Cr₇SbO₁₂ [Cm]; PBE+U; magnetic moment per atom: 1.1 μ_B/atom
GeSi₂ [C2/m], (001) plane strained biaxially by -1.5%; PET-MAD-S 1.6 (machine-learned potential); lowest optical-branch frequency at the BZ center (negative for an imaginary mode): 108.9 cm-1
Rb₅CuSe₃ [P6̄2m]; PET-OMat-S (machine-learned potential) (remark: without LO-TO splitting); highest-frequency Γ mode without LO–TO splitting: 160 cm-1
NaPt₃C [P6/mmm]; DFT-r2SCAN; calculated VBM–CBM gap: 0.0 eV
Sr₂VSnS₆ [P3̄m1]; DFT-HSE06; magnetic moment per atom: 0.1 μ_B/atom
Ca₂CuO₂Cl₂ (CCOC) [I4/mmm], (001) plane strained biaxially by -2.4%; DFT-PBEsol; lattice parameter a: 3.738 angstrom; c lattice constant: 15.53 angstrom; mass density: 3.776 g/cm3; average distance from each atom to its closest neighbor: 2.298 angstrom; d_min(O–first shell): 1.869 angstrom; largest O–ligand distance in the first coordination shell: 1.869 angstrom [measured: unstrained Ca2CuO2Cl2 (I4/mmm): a = 3.866, c = 14.975 Å (diffraction)]
RuNi [P4/mmm]; DFT-PBEsol (remark: without LO-TO splitting); highest-frequency Γ mode without LO–TO splitting: 244 cm-1
Ga₄C [P4̄3m], under 2 GPa pressure; PET-OMAD-S (machine-learned potential); V/N: 15 Å3/atom
MgCuBi [P4/nmm]; PBE+D4 (remark: doubtful: the cell isn't fully relaxed); formation energy from the elements: 0.0 eV per atom
Li₂CuBi [Fm3̄m], under 4 GPa pressure; DFT-PBEsol; density of electronic states g(E) within roughly 0.2 eV on either side of the Fermi level: 0.314 states/eV per atom; average vF: 7.768 10⁵ m/s
GeSe₂ (germanium(IV) selenide) [Ibam]; r2SCAN+rVV10 (remark: doubtful); reciprocal of the direction-averaged inverse hole effective mass: 1.412 m_0
A-type dieuropium trioxide [P3̄m1]; DFT-r2SCAN; V/N: 14 Å3/atom [measured: Eu2O3 (Ia-3): volume = 16.05 Å³/atom (diffraction)]